Computed values

Compound, Space group, Method, Calculated band gap [eV], observed
monoclinic ordered Sr0.5Ca0.5I2, P2/m, DFT-HSE06, 4.5, -
tetragonal MnO6SnTi, P42nm, r²SCAN+U, 1.4, -
trigonal F6LiPbRb, P-31c, DFT-HSE06, 5.7, -
TiIrIn, C2/m, DFT-r2SCAN, 0.0, -
cubic I8Li6Pb, Fm-3m, DFT-HSE06, 3.7, -
orthorhombic CoInNi14, Amm2, DFT-HSE06, 0.0, -
trigonal FeMgO6Te, P312, DFT-HSE06, 1.8, -
hexagonal Ge2Ir3Sr, P6/mmm, DFT-r2SCAN, 0.0, -
monoclinic BiK3La2S6, C2/m, DFT-HSE06, 3.6, -
ziesite (copper(II) pyrovanadate), -, DFT-HSE06, 3.6, "optical gap = 1.91 eV (at 0.11 GPa, at room temperature, by optical absorption, on a single crystal)"
monoclinic CaS6Sr2U, P21/c, DFT-HSE06, 2.4, -
CuInCl4, I-4, DFT-HSE06, 2.9, -
monoclinic Te6Tl2UY2, C2/m, DFT-HSE06, 1.4, -
monoclinic LiTiP2O7 (lithium titanium pyrophosphate), P21, DFT-HSE06, 3.2, -
monoclinic CaCuGe2O6, C2/c, DFT-HSE06, 3.5, -
monoclinic Cr2HfNa2S6, C2/m, DFT-HSE06, 2.6, -